Simulation summary

* titanium nickel silicide (TiNiSi4) (space group Amm2): DFT-r2SCAN volume per atom 13.2 Å3/atom
* MgSiO3 (magnesium metasilicate) (space group C2/m): DFT-PBEsol volume per atom 9.2 Å3/atom; vs experiment: MgSiO3 (Pbca): volume 10.41 Å³/atom (diffraction)